formula; symmetry; case; functional; remark; result; lab value
tetragonal EuIn2Si2; P4mm, No. 99; -; DFT-PBE; -; maximum atom-resolved spin moment 6.754 μB; -
tetragonal LiAuSb; P4/nmm, No. 129; -; DFT-PBEsol; -; N(E) within ~0.4 eV of EF 0.450 states/eV per atom; -
tetragonal perovskite PbTiO3; -; -; DFT (LDA); doubtful: it relaxed to a cell whose proportions differ from the given one's by over 8%; average volume per atom 12.0 Å^3/atom; volume 12.66 Å³/atom (90 K, diffraction)
wolframite-type ScTaO4; -; -; DFT-PBE; -; ⟨dNN⟩ (Sc site, 8-fold coordination) 2.413 Å; -
trigonal Re2S3Se; P3m1, No. 156; -; DFT-PBE; doubtful: it includes the strain energy of another functional's geometry; formation energy -0.24 eV/atom; -
monoclinic La5N4Sb; C2/m, No. 12; (010)-plane biaxial strain: -1.5%, cell clamped out of plane; DFT-PBEsol; -; calculated bandgap 0.00 eV; -
monoclinic Mg2Zn3CdO6; Cm, No. 8; under uniaxial strain of +1.5% in the [010] direction; DFT-PBEsol; -; calculated bandgap 1.17 eV; -
monoclinic Mg2SnSiO6; Cm, No. 8; -; rigid-ion Morse (force field); doubtful: it relaxed to a cell whose proportions differ from the given one's by over 8%; average volume per atom 11.2 Å^3/atom; -
CrAsSe4; -; freestanding sheet, in-plane strain: +3%, biaxial; DFT-PBEsol; -; "mean nearest-neighbour distance 2.495 Å; vertical distance between the top and bottom atoms 2.894 Å; minimum first-shell coordination distance d_min of Cr 2.468 Å; distance from chromium to the furthest atom in its first coordination sphere 2.481 Å"; -
trigonal GaB2As3; P3m1, No. 156; -; DFT-HSE06; -; calculated Eg^dir 1.304 eV; -
ScYO3; P3m1; -; DFT-PBEsol; doubtful: the cell is unstable against strain in DFT; "elastic tensor component C11 261.6 GPa; elastic tensor component C12 163.2 GPa; elastic tensor component C13 105.1 GPa; elastic tensor component C33 178.7 GPa; elastic tensor component C44 84.88 GPa"; -
monoclinic TaNb2VO10; Pm, No. 6; -; DFT-r2SCAN; -; average volume per atom 16.3 Å^3/atom; -